First-principles data

We ran r²SCAN on Zr₃S₄ (Cmmm, no. 65) and found that its density is 4.84 g/cm³, its energy above competing phases is 54 meV/atom, its cohesive energy is 5.94 eV/atom and its states at Fermi level is 0.48 per eV per atom. We ran r²SCAN on AcIr3Zn2 (P6/mmm) and found that its net moment is 0.00 μB/atom. When BiScTe2 (R-3m) is calculated with r2SCAN+rVV10, the net moment is 0.00 μB/atom. When BaSiO3 (P212121) is calculated with r²SCAN, the volume is 16.1 Å³/atom. When Sn₄SbTe₅ (I4/mmm, no. 139) is calculated with r2SCAN+rVV10, the spin polarisation of the current, negative for the minority spin is 0.00 %, the root-mean-square Fermi velocity is 8.03 10⁵ m/s, the lowest plasma frequency of any direction is 2.63 eV, the resistivity times mean free path is 33.7 10⁻¹⁶ Ω m², the resistivity times mean free path, along the best axis is 30.3 10⁻¹⁶ Ω m² and the resistivity times mean free path, along the worst axis is 43.6 10⁻¹⁶ Ω m². When V₅MgO₁₂ (P1, no. 1) is calculated with r2SCAN+U, the free path beyond which half of the heat is carried at 300 K by the Boltzmann equation in r2SCAN+U is 10.1 nm, the share of the heat-carrying phonons' scattering that is by four-phonon collisions at 300 K by the Boltzmann equation in r2SCAN+U is 24.7 % and the share of the lattice thermal conductivity in r2SCAN+U at 300 K that is left in grains of 50 nm is 77.3 %. When defect chalcopyrite ZnGa2Se4 (I-4) is calculated with r2SCAN+rVV10, the lattice thermal conductivity in its best direction at 300 K by the Boltzmann equation in r2SCAN is 10.15 W/(m K). We ran r²SCAN on the (1 1 3) surface plane of Al₈CoTi₂ (P4/mmm, no. 123) (nonmagnetic calculation) and found that its surface energy is 1.41 J/m2. When GeSb₄Se₄ (P3̄m1, no. 164) is calculated with r2SCAN+D4, the net moment is 0.00 μB/atom. Experimentally, PbBa3O (Pm-3m) has a volume of 32.54 Å³/atom (diffraction). When inverse perovskite PbBa₃O is calculated with r²SCAN, the volume is 33.1 Å³/atom. We ran r2SCAN+rVV10 on LaCa₄Te₅ (I4/m, no. 87) and found that its density is 4.83 g/cm³, its energy above competing phases is 33 meV/atom, its cohesive energy is 4.44 eV/atom and its states at Fermi level is 0.30 per eV per atom. We ran PBEsol on Ca₃GeN₃ (R3̄, no. 148) (temperature: 300) and found that its lattice thermal conductivity along c at 300 K by the Boltzmann equation in PBEsol is 5.81 W/(m K).